Simulation summary

Compound & Symmetry & experiment & Functional & Remark & Maximum zone-center phonon frequency (no LO-TO splitting) [1/cm] \\
\hline
AgCuLu$_{2}$Te$_{4}$ & Cm, No. 8 & - & r2SCAN+rVV10 & without LO-TO splitting & 164 \\
CsLiMoO$_{4}$ (cesium lithium molybdate) & Cm, No. 8 & CsLiMoO4 (F-43m): highest zone-centre phonon = 925 cm⁻¹ (single crystal, stimulated Raman scattering) & r2SCAN+rVV10 & without LO-TO splitting & 945 \\
AuSiP & P63mc & - & r2SCAN+rVV10 & without LO-TO splitting & 565 \\
Na$_{2}$NbO$_{6}$Ta & P2$_{1}$/c, No. 14 & - & r²SCAN & without LO-TO splitting & 930 \\